Computed values

r²SCAN+rVV10 gives CdN6Sn3Zn2 in Pna2_1 a bulk modulus of 147 GPa. r²SCAN predicts that O4WY in P2/c has a bulk modulus of 170 GPa. r²SCAN+rVV10 gives Ba39Bi16O16Tc in Fmm2 a bulk modulus of 37 GPa. r²SCAN predicts that Ge2MnMoZr2 in P-4m2 has a bulk modulus of 147 GPa. r²SCAN predicts that GePtSn in F-43m has a bulk modulus of 116 GPa. r²SCAN gives PdPt5 in P4/mmm a bulk modulus of 248 GPa. r²SCAN+rVV10 predicts that F6N2O7S3 in P1 has a bulk modulus of 10 GPa. Measurements on Ba0.5Ca0.5CO3 (P21/m) find a bulk modulus of 57 GPa (barytocalcite, monoclinic, single crystal, 300 K, high-pressure single-crystal and powder XRD). r²SCAN predicts that barytocalcite Ba0.5Ca0.5CO3 has a bulk modulus of 63 GPa.